Calculated properties

[HSE06 hybrid DFT] AgCd3PS6 (space group Cc), neutral Cd interstitial, 44-atom cell: theoretical widest gap near the Fermi level = 1.711 eV, theoretical gap between filled and empty levels = 1.711 eV
[HSE06+D3(BJ)] orthorhombic SiSe2 (space group Ibam): theoretical widest gap near the Fermi level = 2.541 eV, theoretical gap between filled and empty levels = 2.541 eV [lab value: SiSe2 (phase not stated): band gap = 2.4 eV]
[HSE06 hybrid DFT] TaRhCuGa (space group F-43m), neutral Cu vacancy (V_Cu), simulation box of 32 atoms: theoretical widest gap near the Fermi level = 0.399 eV, theoretical gap between filled and empty levels = 0.000 eV
[r2SCAN meta-GGA] HCuOF (space group P21/c), Ag substituting for Cu, 1 in 8 (remark: doubtful): theoretical widest gap near the Fermi level = 1.704 eV
[DD-r2SCANH] MgBeCd2Te4 (space group Cm), neutral Te vacancy (V_Te) (site 1 of 4), simulation box of 48 atoms: theoretical widest gap near the Fermi level = 2.699 eV, theoretical gap between filled and empty levels = 2.699 eV
[GW (G0W0 from PBEsol)] SnS2 (space group R-3m), Be substitutional on Sn (Be_Sn) (site 2 of 2), substitution level 1/12: theoretical widest gap near the Fermi level = 1.855 eV, theoretical gap between filled and empty levels = 1.855 eV [lab value: SnS2 (P-3m1): band gap = 2.22 eV (single crystal, n-type, grown by chlorine vapor transport)]
[HSE12] thortveitite (Sc2Si2O7), Pd substitutional on Sc (Pd_Sc), substitution level 1/8 (remark: doubtful): theoretical widest gap near the Fermi level = 2.965 eV
[HSE06 hybrid DFT] ordered Cd0.25Hg0.75S0.5Te0.5 (space group Amm2), neutral Te vacancy (V_Te) (next to 4 Hg), simulation box of 32 atoms: theoretical widest gap near the Fermi level = 1.228 eV, theoretical gap between filled and empty levels = 1.228 eV
[DD-r2SCANH] Cd3Zn4O7 (space group Cm), neutral O vacancy (V_O) (site 4 of 7), simulation box of 28 atoms: theoretical widest gap near the Fermi level = 2.180 eV, theoretical gap between filled and empty levels = 2.180 eV
[HSE06 hybrid DFT] Ca2SnS4 (space group Ama2), neutral Sn on the Ca site (Sn_Ca) (8-fold site), simulation box of 28 atoms: theoretical widest gap near the Fermi level = 3.042 eV, theoretical gap between filled and empty levels = 3.042 eV [lab value: undoped Ca2SnS4 (orthorhombic): band gap = 2.32 eV]
[HSE06+D3(BJ)] HfS3 (space group P2_1/m), Ti substitutional on Hf (Ti_Hf), substitution level 1/8: theoretical widest gap near the Fermi level = 1.837 eV, theoretical gap between filled and empty levels = 1.837 eV [lab value: undoped HfS3 (monoclinic P2_1/m, P21/m): band gap = 2.45 eV (single crystal, UV-VIS absorption)]
[HISS] chalcopyrite AgGaSe2: theoretical widest gap near the Fermi level = 1.925 eV, theoretical gap between filled and empty levels = 1.925 eV [lab value: band gap = 1.83 eV]